DFT results

crystal & space group & system & functional & remark & minimum direct gap from r²SCAN-based G₀W₀ [eV] & E$_{g}$,dir − E$_{g}$ (G0W0 on r2SCAN) [eV] & lab value \\
\hline
orthorhombic zinc hafnium tungsten oxide (ZnHfWO$_{6}$) & Pbcn, orthorhombic & start: r²SCAN & G₀W₀@r2SCAN & - & 5.30 & 0.00 & - \\
monoclinic B$_{2}$O$_{3}$ & Cc, monoclinic & - & G₀W₀@r2SCAN & - & 10.32 & 0.07 & - \\
CsLiSi2 & Fd-3m & start: r²SCAN & G₀W₀@r2SCAN & - & 1.59 & 0.00 & - \\
Ag₆Cu₂F₃₂K₅Tb & P2, No. 3 & start: r²SCAN & G₀W₀@r2SCAN & 4f levels left out & 5.65 & 0.00 & - \\
Ag₄Cu₄F₃₂K₅Tb & P4, No. 75 & start: r²SCAN & G₀W₀@r2SCAN & 4f levels left out & 5.44 & 0.01 & - \\
Cs3Sb2Br9 & P-3m1 & start: r²SCAN & G₀W₀@r2SCAN & - & 3.27 & 0.12 & optical gap 2.66 eV (powder, exciton absorption peak) \\
hexagonal thulium sulfide (Tm$_{2}$S$_{3}$) & P$\bar{6}$2m, hexagonal & - & G₀W₀@r2SCAN & 4f levels left out & 2.87 & 0.60 & - \\
tetragonal ordered Rb$_{0.5}$Li$_{0.5}$NO$_{3}$ & P$\bar{4}$m2 & - & G₀W₀@r2SCAN & - & 8.67 & 0.01 & - \\
trigonal Y$_{6}$ZnGe$_{2}$S$_{14}$ & P3, trigonal & - & G₀W₀@r2SCAN & - & 3.47 & 0.00 & - \\
rhombohedral (H$_{3}$O)$_{2}$KV$_{3}$(HF)$_{6}$F$_{18}$ & R$\bar{3}$, rhombohedral & start: r²SCAN & G₀W₀@r2SCAN & - & 7.51 & 0.00 & - \\
trigonal lithium scandium telluride (LiScTe$_{2}$) & P$\bar{3}$m1, trigonal & start: r²SCAN & G₀W₀@r2SCAN & - & 2.42 & 0.79 & - \\